Simulation summary

monoclinic Ni₄Au₂Ge₇ (C2/m) | r2SCAN | volume: 15.6 Å³/atom
TiIr5Al4 (P4/mmm) | r2SCAN | volume: 13.7 Å³/atom
C15H17FeI2N2O3 (P-1) | r2SCAN+rVV10 | volume: 10.8 Å³/atom
monoclinic ordered Rb₀.₅K₁.₅AuBi (Pm) | r2SCAN+rVV10 | volume: 35.2 Å³/atom
Y2Br3 (C2/m) | r2SCAN+rVV10 | volume: 29.5 Å³/atom
orthorhombic La₃Zn₂Al₃ (Cmcm) | r2SCAN | volume: 24.6 Å³/atom
rhombohedral MnBO₃ (R3̄) | r2SCAN+U | volume: 9.2 Å³/atom
hexagonal Nb₄SnB₂P (P6̄m2) | r2SCAN | volume: 15.3 Å³/atom
trigonal CaPbMgCl₆ (P3̄1c) | r2SCAN+rVV10 | volume: 26.7 Å³/atom
hexagonal LuNbN₂ (P6₃/mmc) | r2SCAN | volume: 11.7 Å³/atom
La2Ru2Zn (Immm) | r2SCAN | volume: 21.4 Å³/atom
tetragonal ScZn₂Al (P4/mmm) | r2SCAN | volume: 16.6 Å³/atom
Rb2NiCrSe4 (Fddd) | r2SCAN+rVV10 | volume: 28.5 Å³/atom
orthorhombic VMoRh₂ (Cmmm) | r2SCAN | volume: 14.0 Å³/atom
trigonal Ce(HPO₃)₂ (P3̄m1) | r2SCAN+rVV10 | volume: 13.5 Å³/atom; vs experiment: volume 14.28 Å³/atom (293 K, diffraction)
triclinic tin(II) thiocyanate (P1̄) | r2SCAN+rVV10 | volume: 19.5 Å³/atom; vs experiment: volume 19.85 Å³/atom (diffraction)